First-principles data

When tetragonal indium monosulfide in No. 139 (at 0.5 GPa) is calculated with GGA-PBEsol, the volume is 21.6 Å3/atom. In the lab, InS (Pnnm) at ambient pressure shows a volume of 23.29 Å³/atom (diffraction).